Calculated properties

Within PET-MAD-S 1.6 (machine-learned potential), Cs<sub>2</sub>RbRhCl<sub>6</sub> [Fm-3m] is found to have a formation enthalpy of -1.8 eV atom⁻¹.
Within PBEsol, Sc3Ga2Al2N7 [R-3m] is found to have a softest optical mode frequency at q = 0 (negative if unstable) of 82.88 cm-1.
BaAl2O4 [C2] was studied in SCAN+rVV10 (remark: doubtful), where its V/N equals 15 Å^3/atom. When BaAl2O4 (P6322) is measured, the volume is 14.82 Å³/atom (diffraction).
L12 HfPt3 [Pm-3m] was studied in PBEsol, where its density of electronic states g(E) within roughly 0.2 eV on either side of the Fermi level equals 0.062 states/eV per atom.
Within PBE0, MgZn<sub>3</sub>O<sub>4</sub> [P3m1] (uniaxial strain ∥ [0001]: +2.25%) is found to have a theoretical energy gap of 3.6 eV. As measured, MgZn3O4 (alloy, P63mc) has a band gap of 3.83 eV (film, optical absorption).
BaSr<sub>3</sub>O<sub>4</sub> [Pm-3m] (under biaxial strain of +2% in the (001) plane, other dimensions fixed) was studied in r2SCAN, where its softest optical mode frequency at q = 0 (negative if unstable) equals 71.80 cm-1.
Within PBEsol, SiGe [R-3m] (+3% biaxial strain in the (11-20) plane) is found to have a theoretical energy gap of 0.0 eV. Experiment gives Si0.5Ge0.5 (alloy, amorphous) an optical gap of 1.43 eV (film, hydrogenated a-Si,Ge:H, about 50 at.% Ge, magnetron sputtered, Tauc plot).
Cu<sub>2</sub>SiS<sub>3</sub> [Imm2] was studied in rSCAN, where its theoretical direct gap E<sub>g</sub>,dir equals 0.442 eV. When Cu2SiS3 (Cc) is measured, the band gap is 2.56 eV (powder).
Within r2SCAN, LaHgAsO [P4/nmm] is found to have a softest optical mode frequency at q = 0 (negative if unstable) of 28.35 cm-1.
Within HSE06, LaCuTe<sub>2</sub> [Pmma] is found to have a theoretical direct gap E<sub>g</sub>,dir of 1.002 eV.
Within DD-RSH-CAM, SrZnO<sub>2</sub> [R-3m] is found to have a theoretical direct gap E<sub>g</sub>,dir of 6.146 eV. Experiment gives SrZnO2 (Pnma) a band gap of 3.95 eV (nanostructure, optical absorption edge).
Within r2SCAN+D3(BJ)-ATM, SrSnP<sub>2</sub>O<sub>8</sub> [C2/m] is found to have a mean high-frequency relative permittivity of 2.784 and an orientationally averaged refractive index in the long-wavelength limit of 1.668.
half-Heusler TiPtGe [F-43m] was studied in HSE06, where its theoretical energy gap equals 1.6 eV.
Within r2SCAN+D3(BJ)-ATM, VWP<sub>2</sub> [Imm2] is found to have a density of electronic states g(E) within roughly 0.2 eV on either side of the Fermi level of 0.475 states/eV per atom, an average band velocity magnitude at E<sub>F</sub> of 4.141 10⁵ m/s, an isotropically averaged Drude plasma energy of 4.187 eV and a (ρλ)_avg over directions of 12.94 10⁻¹⁶ Ω m².
Within r2SCAN, K<sub>2</sub>RbIrH<sub>6</sub> [Fm-3m] is found to have a mean high-frequency relative permittivity of 3.153, an orientationally averaged refractive index in the long-wavelength limit of 1.776 and a linear birefringence (e-ray index minus o-ray index) of 0.000.
Sr2AlTaO6 [C2/m] was studied in MACE-MPA-0 (machine-learned potential), where its Voigt–Reuss–Hill shear modulus equals 96.79 GPa, its modulus of elasticity (Hill average) equals 241.8 GPa, its Poisson's ratio (Hill) equals 0.249, its longitudinal acoustic velocity (polycrystalline average) equals 6.651 km s⁻¹, its aggregate shear-wave velocity V<sub>S</sub> equals 3.844 km s⁻¹ and its Debye temperature (elastic) equals 552.6 K.